First-principles data

crystal; symmetry; system; observed; functional; remark; mean atomic volume [A^3/atom]
hexagonal ScCuGe; P63/mmc, no. 194; -; -; DFT (PBEsol); -; 16.0
LaAu2ZnSn; P4/nmm; -; -; DFT (PBEsol); -; 22.1
tetragonal CsZn4N2As; P4/mmm, no. 123; -; -; r2SCAN meta-GGA; -; 17.5
tetragonal LaMn12; I4/mmm, no. 139; -; -; DFT (PBEsol); doubtful; 12.0
TaMoFe4; P-3m1; -; -; MACE-MPA-0 (machine-learned potential); -; 12.7
hexagonal MoP; P-6m2, no. 187; (11-20) plane strained biaxially by +1%; unstrained MoP (P-6m2): volume 14.35 Å³/atom (diffraction); MS1; -; 14.5
triclinic ReSeTe; P-1, no. 2; -; -; rev-vdW-DF2; -; 23.6
Cr3Si-type Nb3Si; -; uniaxial strain ∥ [001]: +0.8%; unstrained Nb3Si (Pm-3m): volume 18.79 Å³/atom (diffraction); r2SCAN meta-GGA; -; 16.6
rhombohedral AuCuBr6; R-3, no. 148; -; -; r2SCAN meta-GGA; -; 26.9
rhombohedral Hg4CdS3Se2; R3m, no. 160; -; -; PET-MAD-S 1.6 (machine-learned potential); -; 22.1
orthorhombic AuIn2; Pnma, no. 62; (100) plane strained biaxially by -1.6%; unstrained AuIn2 (Fm-3m): volume 22.91 Å³/atom (diffraction); DFT (PBEsol); -; 21.6
trigonal Sc9Al3N2; P-3m1, no. 164; at a pressure of 8 GPa; -; DFT (PBEsol); -; 16.7
B6P5Sb; Cm; -; -; PET-OMAD-S (machine-learned potential); -; 12.5
orthorhombic SrNi3B; Imma, no. 74; -; -; HSE06 hybrid DFT; -; 14.7
orthorhombic Fe2Pt2Ni3; Cmmm, no. 65; uniaxial strain ∥ [100]: +1%; -; PET-OMat-S (machine-learned potential); -; 12.4
tetragonal Ir3Ag2Cu2; I4mm, no. 107; -; -; r2SCAN meta-GGA; -; 14.4